PBEsol gives HfZr4Ge3 (I4/mcm) a ΔE$_f$ of -0.82 eV/atom.
r²SCAN gives HfNbSi$_2$SbSe (P4/nmm, no. 129) a ΔE$_f$ of -0.77 eV/atom.
r²SCAN predicts that Cu$_2$AuZn$_3$ (Immm, no. 71) has a ΔE$_f$ of -0.14 eV/atom.
HSE06 gives BSe (C2/m, no. 12) a ΔE$_f$ of -0.25 eV/atom.
r²SCAN+rVV10 gives TiSnO4 (P2/c) a ΔE$_f$ of -2.65 eV/atom.
PBEsol gives YZrCu$_2$ (Amm2, no. 38) a ΔE$_f$ of -0.13 eV/atom.
r²SCAN gives NaPd3AsP5 (C2/c) a ΔE$_f$ of -0.48 eV/atom.
r²SCAN+rVV10 predicts that CaTe2 (Pnnm) has a ΔE$_f$ of -1.16 eV/atom.
r²SCAN predicts that BeSiP$_2$ (Pna2$_1$, no. 33) has a ΔE$_f$ of -0.44 eV/atom.
r²SCAN+rVV10 predicts that CsRb(SH)(SeH) (Pm, no. 6) has a ΔE$_f$ of -0.87 eV/atom.
r²SCAN+rVV10 gives Y$_2$Ge$_3$Te$_6$ (C2/m, no. 12) a ΔE$_f$ of -0.72 eV/atom.
r²SCAN gives Nb$_{11}$N$_{14}$ (R3, no. 146) a ΔE$_f$ of -1.20 eV/atom.
r²SCAN predicts that RhTaO4 (Cmmm) has a ΔE$_f$ of -2.14 eV/atom.
r²SCAN gives BaBe$_2$O$_3$ (Cmcm, no. 63) a ΔE$_f$ of -2.94 eV/atom.
r²SCAN predicts that NaTi$_5$O$_{10}$ (P2/m, no. 10) has a ΔE$_f$ of -3.11 eV/atom.
r²SCAN predicts that Ge$_2$Ir$_3$O$_{10}$ (Cmmm, no. 65) has a ΔE$_f$ of -1.25 eV/atom.
r²SCAN predicts that Ba4As2Se (I-42d) has a ΔE$_f$ of -1.67 eV/atom.
r²SCAN gives CsTlP2S6 (Pmmn) a ΔE$_f$ of -0.63 eV/atom.
r²SCAN predicts that NiCuZn$_2$ (Pmmn, no. 59) has a ΔE$_f$ of -0.17 eV/atom.
r²SCAN gives Mn5Ge (Cmmm) a ΔE$_f$ of -0.09 eV/atom.
r²SCAN+rVV10 gives EuBi6Ge5Te15 (P31m) a ΔE$_f$ of -0.28 eV/atom.
r²SCAN+rVV10 gives Cs$_{20}$Ag$_8$BiAu$_2$Ta$_9$Te$_{40}$ (F222, no. 22) a ΔE$_f$ of -0.76 eV/atom.
r²SCAN predicts that LaAc$_2$GaN$_3$ (P2$_1$, no. 4) has a ΔE$_f$ of -1.24 eV/atom.
vdW-DF-cx predicts that W$_4$As$_3$S$_8$ (P-3, no. 147) has a ΔE$_f$ of -0.70 eV/atom.
r²SCAN gives W$_3$Se$_5$S (Cmc2$_1$, no. 36) a ΔE$_f$ of -0.66 eV/atom.
r²SCAN predicts that Mo$_{36}$N$_{19}$ (Cm, no. 8) has a ΔE$_f$ of -0.36 eV/atom.
r²SCAN+D4 predicts that AlGeTe (P-3m1) has a ΔE$_f$ of -0.33 eV/atom.
r²SCAN predicts that gamma''-NbNi3 (I4/mmm) has a ΔE$_f$ of -0.27 eV/atom. Measurements on NbNi3 (Pmmn) find a formation enthalpy of -127.2 kJ/mol (powder, calorimetry).
r²SCAN gives Pb$_2$TiOF$_6$ (C2/m, no. 12) a ΔE$_f$ of -2.94 eV/atom.
HSE06 gives Cd2HfO4 (Pbam) a ΔE$_f$ of -2.12 eV/atom.
r²SCAN gives Sn$_4$SbTe$_2$ (R-3m, no. 166) a ΔE$_f$ of -0.13 eV/atom.
r²SCAN predicts that cubic Hf3N4 (I-43d) has a ΔE$_f$ of -1.79 eV/atom.